MoZnPb<sub>2</sub>O<sub>6</sub> (space group I4/m) was studied in MACE-MPA-0 (machine-learned potential), where its volume equals 13 Å³/atom.

Mg3La3NiPd2 (space group P-62m) was studied in DFT (PBEsol), where its volume equals 23 Å³/atom.

LiAgAl2Sn2Se8 (space group Imm2) (+1.5% uniaxial strain along [001]) was studied in r2SCAN meta-GGA, where its volume equals 24 Å³/atom.

Within PET-OMat-S (machine-learned potential), Nb<sub>4</sub>AgCu<sub>3</sub>O<sub>12</sub> (space group P1) (under 7.5 GPa pressure) is found to have a volume of 11 Å³/atom.

CoIr<sub>2</sub>Ta (space group Amm2) was studied in HSE06 hybrid DFT, where its volume equals 14 Å³/atom.

Within MEAM (force field), Ni<sub>7</sub>Pt (space group P-6m2) (-2.4% biaxial strain parallel to (0001)) is found to have a volume of 11 Å³/atom.

Within r2SCAN meta-GGA, Mn<sub>4</sub>MgS<sub>3</sub>Se<sub>2</sub> (space group R3m) (remark: not the ground state) is found to have a volume of 24 Å³/atom.

Within r2SCAN meta-GGA, PtCo<sub>4</sub>Mn<sub>3</sub> (space group P-4m2) (remark: doubtful) is found to have a volume of 13 Å³/atom.

Within DFT (PBEsol), AgGaTe2 (space group Amm2) (-1.6% uniaxial strain along [010]) is found to have a volume of 30 Å³/atom. As measured, unstrained AgGaTe2 (I-42d) has a volume of 29.51 Å³/atom (diffraction).

Within BEEF-vdW, Sn<sub>2</sub>NbTiAs<sub>2</sub> (space group P4mm) (+3% biaxial strain parallel to (001)) is found to have a volume of 21 Å³/atom.

double perovskite TaAlSr<sub>2</sub>O<sub>6</sub> (+1% biaxial strain parallel to (110)) was studied in PET-OMAD-S (machine-learned potential), where its volume equals 12 Å³/atom.

PbHgBeSe<sub>4</sub> (space group C2) was studied in DFT (PBEsol), where its volume equals 26 Å³/atom.

Within DFT (PBEsol), Zn<sub>2</sub>Cu<sub>4</sub>SiGeS<sub>4</sub>Te<sub>4</sub> (space group Amm2) is found to have a volume of 22 Å³/atom.

Within DFT (PBEsol), Cu<sub>9</sub>Au<sub>2</sub>PtNi<sub>3</sub> (space group Cm) is found to have a volume of 12 Å³/atom.

dolomite-type CdMgC2O6 (space group R-3) was studied in DFT (PBEsol), where its volume equals 10 Å³/atom. Experimentally, it has a volume of 10.30 Å³/atom (diffraction).

Within r2SCAN meta-GGA, CrV<sub>2</sub>NbN<sub>4</sub> (space group Cmmm) (remark: doubtful) is found to have a volume of 10 Å³/atom.

Within PET-OMat-S (machine-learned potential), VNbB<sub>2</sub> (space group P2<sub>1</sub>/m) (40% unlike-species pairs, P21/m ordering) is found to have a volume of 10 Å³/atom.

Within rVV10, C<sub>5</sub>FeSe<sub>5</sub> (space group C2/c) (+1% biaxial strain parallel to (100)) is found to have a volume of 24 Å³/atom.

Within EAM (force field), Ti3TaCo4 (space group R-3m) is found to have a volume of 14 Å³/atom.

Within MACE-MPA-0 (machine-learned potential), Ag3Au3O4 (space group R-3m) (+3.6% uniaxial strain along [0001]) is found to have a volume of 18 Å³/atom.

MnFe (space group Pm-3m) was studied in MACE-MPA-0 (machine-learned potential), where its volume equals 11 Å³/atom.

In<sub>5</sub>CdY<sub>6</sub> (space group Cmmm) was studied in DFT (PBEsol), where its volume equals 25 Å³/atom.

Within DFT (PBEsol), GdCuO2 (space group R-3m) is found to have a volume of 16 Å³/atom.

PtNi<sub>2</sub>Cd<sub>6</sub> (space group P-3m1) was studied in r2SCAN meta-GGA, where its volume equals 17 Å³/atom.